Simulation summary

r2SCAN meta-GGA gives Ga₂CrNb₃C₂ in P3m1 an average net Bader charge per Nb atom of 1.25 e, an average net Bader charge per Cr atom of 1.06 e, an average net Bader charge per Ga atom of -0.62 e and an average net Bader charge per C atom of -1.78 e.

r2SCAN+rVV10 predicts that Pt₂Ba₆P in C2/m has an optical absorption per unit volume of a small spherical particle in water between 400 and 700 nm of 23 μm²/μm³ and an optical absorption per unit volume of a small spherical particle in water between 700 and 1350 nm of 14 μm²/μm³.

r2SCAN+U+rVV10 gives NiCs₂Br₅ in I4mm an EFG Vzz (Cs) of 5.15 ×10²¹ V/m², a Cs-site field-gradient asymmetry parameter of 0.05, a magnitude of the Cs quadrupole coupling constant of 0.427 MHz, a highest zero-field quadrupole resonance frequency of the Cs nuclei of 0.092 MHz, an EFG Vzz (Ni) of 3.15 ×10²¹ V/m² and a Ni-site field-gradient asymmetry parameter of 0.00.

r2SCAN meta-GGA predicts that Ti5In2Bi in I4/mmm has a 3d-projected electron count per Ti site in the occupied bands of 3.0, a centroid of the occupied Ti 3d PDOS (EF = 0) of -1.23 eV, a 5s-projected electron count per In site in the occupied bands of 1.1, a centroid of the occupied In 5s PDOS (EF = 0) of -6.23 eV, a 5p-projected electron count per In site in the occupied bands of 2.5 and a centroid of the occupied In 5p PDOS (EF = 0) of -3.07 eV.

r2SCAN+U shifted to the HSE06 gap predicts that CoBa₃O₄ in C2/c has a static refractive index n(0) of 1.99, an ion-clamped dielectric constant of 3.95, a refractive index at 589 nm of 2.04, a birefringence in the long-wavelength limit of 0.021, a Δn(589 nm) of 0.022 and an Abbe number of 23.

r2SCAN meta-GGA gives CaCu5Ga7 in Imm2 an optical absorption per unit volume of a small spherical particle in water between 400 and 700 nm of 11 μm²/μm³ and an optical absorption per unit volume of a small spherical particle in water between 700 and 1350 nm of 3.0 μm²/μm³.

r2SCAN meta-GGA predicts that InPt₅Sc₄ in P4/mmm has a C11 of 186 GPa, a C12 of 132 GPa, a C13 of 129 GPa, a C33 of 185 GPa, a C44 of 53.1 GPa and a C66 of 61.4 GPa.

r2SCAN meta-GGA predicts that Ti3Ge in Pm-3m has an unscreened plasma energy of the conduction electrons of 3.61 eV, a position of the lowest plasmon resonance of 17.52 eV, a fraction of incident sunlight absorbed by an opaque specimen of 39 %, a fraction of daylight transmitted by a 10-nm-thick film of 24 % and an average interband ε₂ between 800 and 2500 nm of 51.

r2SCAN+U gives VTiO₄ in Pm a Bader volume averaged over Ti sites of 6.9 Å^3, a Bader volume averaged over V sites of 7.0 Å^3 and a Bader volume averaged over O sites of 13.4 Å^3.

r2SCAN+rVV10 predicts that TaK₆As₄ in P6₃mc has a total ms (with SOC) of 0.96 μB per formula unit.

r2SCAN meta-GGA gives ScAlIrO6 in P-31c a 3d-projected electron count per Sc site in the occupied bands of 1.1, a barycentre of the filled part of the Sc 3d band referenced to the valence band edge Ev of -3.50 eV, a 3p-projected electron count per Al site in the occupied bands of 0.6, a barycentre of the filled part of the Al 3p band referenced to the valence band edge Ev of -4.67 eV, a 5d-projected electron count per Ir site in the occupied bands of 6.1 and a barycentre of the filled part of the Ir 5d band referenced to the valence band edge Ev of -4.88 eV.

r2SCAN+U+rVV10 predicts that (VO)₂F₄·3H₂O in C2/c has a shear modulus of 22.0 GPa, a Young's modulus of 55.4 GPa, a Poisson coefficient of 0.26, a density ρ of 2.80 g/cm³, a B of 36.2 GPa and a universal anisotropic index of 0.49.

r2SCAN meta-GGA gives AlZr₂Sb₃ in P4̄m2 a C11 of 175 GPa, a C12 of 61.1 GPa, a C13 of 54.3 GPa, a C33 of 184 GPa, a C44 of 57.9 GPa and a C66 of 102 GPa.

r2SCAN+U gives TlMnPuBr6 in P-31c an EFG Vzz (Tl) of -2.06 ×10²¹ V/m², a Tl-site field-gradient asymmetry parameter of 0.32, an EFG Vzz (Mn) of -0.27 ×10²¹ V/m², a Mn-site field-gradient asymmetry parameter of 0.57, a magnitude of the Mn quadrupole coupling constant of 2.12 MHz and a highest zero-field quadrupole resonance frequency of the Mn nuclei of 0.602 MHz.

r2SCAN+rVV10 predicts that C₄H₉NaO₇ in P1̄ has an average volume per atom of 9 A^3/atom. In experiments on it, the volume is 9.51 Å³/atom (25 K, diffraction).

r2SCAN meta-GGA gives Nb₄Sr₅O₁₅ in P3̄m1 an electron DOS mass mde of 1.4 m₀, an effective DOS Nc (T = 300 K) of 4.3e+19 per cm³, a ΔE to next CB of 0.03 eV, an effective mass of holes of 3.3 m₀, a hole DOS mass mdh of 2.8 m₀ and an effective DOS Nv (T = 300 K) of 1.2e+20 per cm³.